DFT results

monoclinic tetrafluorobenzene (space group #14)
functional: r2SCAN+D4
mass per unit volume: 1.85 g cm⁻³
ΔE vs. competing phases: 322 meV/atom

orthorhombic CuZn3InS5 (space group #20)
functional: r2SCANh
formation energy from the elements: -0.9 eV per atom

orthorhombic Zr4FeN2 (space group #63), (012) surface plane
functional: r2SCAN
surface formation energy: 2.0 J m⁻²

orthorhombic CaZn10Al2 (space group #69)
functional: r2SCAN
volume: 16 Å³/atom

monticellite (CaMgSiO4) (space group Pnma), temperature: 300, mass of: Ca, mass: 300.0
functional: Boltzmann equation in r2SCAN, with Ca's mass set to 300
wave-like tunneling fraction of the lattice thermal conductivity at 300 K from the Boltzmann transport equation in r2SCAN with the mass of one element altered: 5.45 %
relative weight of four-phonon processes in the scattering of heat-conducting phonons at 300 K after changing the mass of one atomic species (r2SCAN Boltzmann transport): 5.2 %
phonon mean free path at 50% cumulative lattice thermal conductivity at 300 K (BTE, r2SCAN, one element's mass changed): 52.6 nm
a-axis lattice thermal conductivity κ_lat at 300 K with mass substitution on one element (r2SCAN, phonon BTE): 3.18 W/mK
b-axis lattice thermal conductivity at 300 K (BTE, r2SCAN) with the atomic mass of one element changed: 5.01 W/mK
r²SCAN Boltzmann transport lattice thermal conductivity κ_lat along c at 300 K with an artificial mass for one element: 5.28 W/mK

orthorhombic distrontium germanide (space group #62), wavelength: 850, thickness: 1500, diameter: 30, bias: 3, gap: HSE06, bands: hse06
functional: AMSET (on HSE06's bands)
electron mobility in the photodiode: 116.6 cm² V⁻¹ s⁻¹
μp in the photodiode: 38.5 cm² V⁻¹ s⁻¹

trigonal NaSc2S3 (space group #164), spin-orbit: if heavy
functional: r2SCAN
logarithmic moment ω_log of the Eliashberg spectral function at the r2SCAN level, after any spin-orbit correction: 21.9 meV
intrinsic London penetration depth from r²SCAN, with any correction for spin-orbit coupling: 74 nm
coherence length ξ of the defect-free superconductor from r2SCAN, with any correction for spin-orbit interaction: 3032 nm
product λ⟨ω²⟩ of EPC constant and mean square phonon frequency in r2SCAN, with any SOC correction: 216 meV²

monoclinic KNbS5 (space group #14), (101) surface plane
functional: r2SCAN
surface formation energy: 0.2 J m⁻²

orthorhombic MgCd2O3 (space group #36), temperature: 300
functional: HSE06
BTE-calculated κ_latt in the direction of easiest heat flow at 300 K (DFT-HSE06): 13.22 W/mK
average lattice thermal conductivity without isotope scattering at 300 K from the Boltzmann transport equation using HSE06: 11.41 W/mK
four-phonon scattering fraction for heat-carrying phonons at 300 K (BTE, HSE06): 7.7 %
HSE06 BTE mean free path Λ50 at 50% thermal conductivity accumulation at 300 K: 110.9 nm
lattice contribution to the a-axis thermal conductivity at 300 K (HSE06 + BTE): 9.08 W/mK
HSE06-BTE κl ∥ b at 300 K: 10.91 W/mK

hexagonal rhodium monoboride (space group #194)
functional: a learned potential, harmonic, on a structure that the potential relaxed and DFT didn't
wavenumber of the lowest-lying q = 0 optical phonon computed with an ML potential (negative for an unstable mode): 213 1/cm
highest Γ-point phonon frequency without LO-TO splitting (machine-learning potential): 575 1/cm
lowest cell-doubling zone-boundary phonon frequency (MLIP, imaginary modes shown as negative): 127 1/cm
most negative phonon frequency (MLIP, 0 if no imaginary modes): 0 1/cm
MLIP maximum phonon frequency: 673 1/cm
⟨ωph⟩ (ML potential): 336 1/cm

hexagonal Sc3Si5 (space group #189)
functional: r2SCAN+rVV10
mass per unit volume: 3.44 g cm⁻³
ΔE vs. competing phases: 15 meV/atom
cohesive energy Ec: 5.24 eV per atom
density of states at the Fermi level: 0.40 per eV per atom

monoclinic KSrBAs2O8 (space group #9)
functional: r2SCAN
magnetization M: 0.0 Bohr magnetons per atom

tetragonal AgCuZnSiSe4 (space group #82)
functional: AMSET without the carriers' screening of phonons (r2SCAN's bands fitted to HSE06's, with spin-orbit coupling)
μp at 300 K from AMSET: 71 cm² V⁻¹ s⁻¹
p-type PF_max (AMSET, 300 K): 8.2 μW/(cm K²)
p-type Seebeck coefficient S (10¹⁹ cm⁻³, 300 K, AMSET): 258 uV/K
ZT_max (p-type, T = 300 K, κph assumed): 0.18
second-best-axis μp at 300 K computed with AMSET: 74 cm² V⁻¹ s⁻¹
polar optical phonon scattering rate of holes in the pure crystal at 300 K: 36.8 per ps

LaPaTe4 (space group R-3m)
functional: r2SCANh
ε(0): 22

tetragonal MnPt5P (space group #123)
functional: r2SCAN
maximum local moment m_max: 4.20 Bohr magnetons
magnetisation μ0M: 0.52 T
magnitude of the spin polarisation of the Fermi-level density of states: 19 %
energy advantage of parallel spin alignment over the best alternative arrangement: 8 meV per magnetic atom
experimental value: ordered moment 3.051 μB (for Mn, 9 K, powder neutron diffraction), saturation moment per atom 0.6414 μB (layered tetragonal, single crystal, in a saturating field, 2 K, magnetisation)

orthorhombic Sr7GeN6 (space group #60)
functional: HSE06
calculated smallest direct band-gap energy Eg,dir: 2.17 eV

tetragonal thallium indium diselenide
functional: ensemble Monte Carlo (on r2SCAN's valleys corrected by HSE06)
peak electron drift velocity: 0.63 10⁷ cm/s
electric field to reach 90% of the maximum electron drift velocity: 70 kV/cm
longitudinal electron mobility (∥ E, Monte Carlo): 68 cm² V⁻¹ s⁻¹
average carrier energy for electrons under a 100 kV/cm applied field: 0.484 eV
transient electron drift velocity averaged over the initial 50 nm at 100 kV/cm: 0.75 10⁷ cm/s
electron vd (100 kV/cm): 0.63 10⁷ cm/s

rhombohedral Tb2PtAl6Si4 (space group #166), (0001) surface plane
functional: r2SCAN
electron work function: 4.1 eV

monoclinic thallium(III) sulfide (space group #9)
functional: HSE06
calculated smallest direct band-gap energy Eg,dir: 1.22 eV

W2As2O9 (space group Cmce)
functional: r2SCANh, of the electrons alone, at long wavelengths
n_max − n_min: 0.215
index of refraction: 2.131

Fe2MnSi (space group F-43m)
functional: r2SCAN
mass per unit volume: 6.83 g cm⁻³
ΔE vs. competing phases: 78 meV/atom
cohesive energy Ec: 4.49 eV per atom
density of states at the Fermi level: 0.67 per eV per atom

monoclinic Hf6PtC4 (space group #12)
functional: HSE06
volume: 15 Å³/atom

cubic BiSb4S8 (space group #216)
functional: r2SCAN+rVV10
magnetization M: 0.0 Bohr magnetons per atom

MgBe2N2 (space group P-3m1), bands: hse06, direction: fastest, kelvin: 300, field: 100, length: 50, alpha: 0.73
functional: ensemble Monte Carlo (on r2SCAN's valleys corrected by HSE06, with an input set by hand)
remark: with an input chosen by hand
peak electron drift velocity: 1.66 10⁷ cm/s
electric field to reach 90% of the maximum electron drift velocity: 550 kV/cm
relative decrease in electron velocity between the peak-velocity field and twice that field: 9 %
electron vd (100 kV/cm): 0.98 10⁷ cm/s
average carrier energy for electrons under a 100 kV/cm applied field: 0.058 eV
transient electron drift velocity averaged over the initial 50 nm at 100 kV/cm: 0.93 10⁷ cm/s